DFT results

La2Cl3I3 [P-6] | SG4 | mh* (harmonic average over directions) 0.751 m0
Cs4SSe [P4/mmm] | HSE06 (remark: doubtful: it includes the strain energy of another functional's geometry) | formation enthalpy -1.1 eV per atom
SbAlNP [P2221], on the lattice of GaAlNP | MGGAC | mean density of states in a window of roughly ±0.2 eV centred on EF 0.132 states/eV per atom
Cu2SiSe3 [Imm2], 2 GPa | HSE06 (remark: doubtful) | computed energy band gap 0.6 eV
ScRhSe [F-43m] | MACE-MPA-0 (machine-learned potential) | V/N 19 Å³ per atom
AlB2P3 [P3m1] | SOGGA | computed energy band gap 0.0 eV
HfZrTiN3 [P-3m1] | MS-PBEl | formation enthalpy -1.7 eV per atom
NaAg2ScCl6 [R-3], +2% uniaxial strain along [1-100] | DD-r²SCANH | computed energy band gap 6.0 eV
NiPSe3 [C2/m], ε_biax = +3.6% in the (001) plane | rVV10 (remark: not the ground state; without LO-TO splitting) | highest phonon wavenumber at q = 0 (without LO–TO splitting) 437 cm^-1
Si5C [P3m1], ε_biax = -1.6% in the (0001) plane | r²SCAN (remark: without LO-TO splitting) | highest phonon wavenumber at q = 0 (without LO–TO splitting) 734 cm^-1
TaIr [I41/amd] | HISS | V/N 16 Å³ per atom [experiment: TaIr (Pmma): volume = 15.47 Å³/atom (diffraction)]
In5P4Sb [I-4m2] | GGA-PBEsol | formation enthalpy -0.2 eV per atom